Calculated properties

PdAl4 [Ccce] by r2SCAN => calculated band-gap energy 0.00 eV
GeSiO4 [Cmmm], -1.2% uniaxial strain along [001] by PBEsol => a-axis lattice constant 6.080 angstrom, lattice constant b 6.141 angstrom, lattice constant c 2.746 angstrom, ρ_calc 5.336 g/cm^3, mean nearest-neighbour distance 1.801 angstrom, shortest Ge–neighbor distance in the first coordination shell 1.847 angstrom
Sn3PbO4, sheet, +1.6% uniaxial strain in its plane, at right angles to a shortest lattice vector by PET-MAD-S 1.6 (machine-learned potential) => energy relative to the unstrained structure 2.243 meV atom⁻¹, σ2D (uniaxial, tensile positive) 1.240 N/m
LuTaO₄ (lutetium tantalate) [No. 31] by SevenNet-l3i5 (machine-learned potential) => cell volume per atom 21.3 Å³/atom; vs measured: LuTaO4 (P2/c): volume = 11.92 Å³/atom (diffraction)
NiHfGe [No. 216] by HSE06 => calculated min. direct gap 1.678 eV
B33 ZrNi [Cmcm], at 15 GPa by PW91 => density of electronic states g(E) within roughly 0.2 eV on either side of the Fermi level 0.684 states/eV per atom, average electron speed at the Fermi level 3.148 10⁵ m/s
Li4NbO4 [I4/m], at 16 GPa by r2SCAN+rVV10 => calculated band-gap energy 0.00 eV
SnSSe, 2D form, +3% in-plane biaxial strain by PBE+D3(BJ) => CBM depth below vacuum 5.41 eV
MgReSbBi [No. 139] by PBE (remark: doubtful: it includes the strain energy of another functional's geometry) => E_f 0.43 eV atom⁻¹
VMoO₅ (vanadyl molybdate) [No. 38], in the unit cell of NbMoO₅ by vdW-DF-C09 => density of electronic states g(E) within roughly 0.2 eV on either side of the Fermi level 0.345 states/eV per atom, spin polarization P close to the Fermi level 59.91 %, maximum site-projected spin moment 0.565 μB; vs measured: unstrained VMoO5 (P4/n): ordered moment = 0.41 μB (for V, 2 K, neutron powder diffraction)
rhombohedral perovskite lanthanum aluminate, +1% uniaxial deformation along [0001] by PBE => calculated band-gap energy 4.03 eV; vs measured: unstrained LaAlO3 (R-3c): band gap = 5.6 eV (single crystal, optical measurement)
Zr₂PbSrO₆ [No. 25], +0.8% equibiaxial strain in (010) by HSE06 => calculated band-gap energy 4.71 eV
Lu2GaAlO6 [P-6m2] by MACE-MPA-0+D3(BJ) (machine-learned potential) => min. optical phonon freq. at Γ (imag. as negative) 78.98 cm-1
CdMgSTe [No. 156], biaxially strained by +3% in the (0001) plane, cell otherwise fixed by PBE+D3(BJ) (remark: without LO-TO splitting) => highest optical phonon frequency at Γ 327 cm-1
NiPt₃Ge₂Si₂ [No. 6] by LDA (remark: doubtful: it includes the strain energy of another functional's geometry) => E_f -0.57 eV atom⁻¹
HfTiNbVN4 [P2/m], on the lattice of HfTiTaNbN4 by r2SCAN (remark: doubtful) => density of electronic states g(E) within roughly 0.2 eV on either side of the Fermi level 0.309 states/eV per atom, spin polarization P close to the Fermi level -19.56 %, maximum site-projected spin moment 1.957 μB
SiGe₅N₈ [No. 6] by LDA => cell volume per atom 11.6 Å³/atom
Bi₂In₃K₃ [No. 187] by MACE-MPA-0 (machine-learned potential) => E_f -0.11 eV atom⁻¹
BaSe₃ (barium triselenide) [No. 113], +3% uniaxial deformation along [100] by PBEsol (remark: doubtful) => total (electronic + ionic) dielectric constant 17.0
RuWO5 [Amm2], +0.75% biaxial strain in the (100) plane by PET-OMat-S (machine-learned potential) => energy relative to the unstrained structure 2.227 meV atom⁻¹, mean in-plane stress σ∥ (positive = tensile) 3.347 GPa
Si₃P₄ [No. 220] by LDA (remark: without LO-TO splitting) => highest optical phonon frequency at Γ 499 cm-1; vs measured: Si3P4 (P-43m): highest zone-centre phonon = 494 cm⁻¹ (nanostructure, infrared absorption)
NbWCaKO₆ [No. 216] by RPBE (remark: doubtful: it includes the strain energy of another functional's geometry) => E_f -2.26 eV atom⁻¹
CoPtFe₆ [No. 123] by PBEsol => density of electronic states g(E) within roughly 0.2 eV on either side of the Fermi level 0.645 states/eV per atom, spin polarization P close to the Fermi level -36.29 %, maximum site-projected spin moment 2.686 μB
WReS4 [Cm], +1.5% biaxial strain in the (100) plane by r2SCAN+D3(BJ) => cell volume per atom 18.2 Å³/atom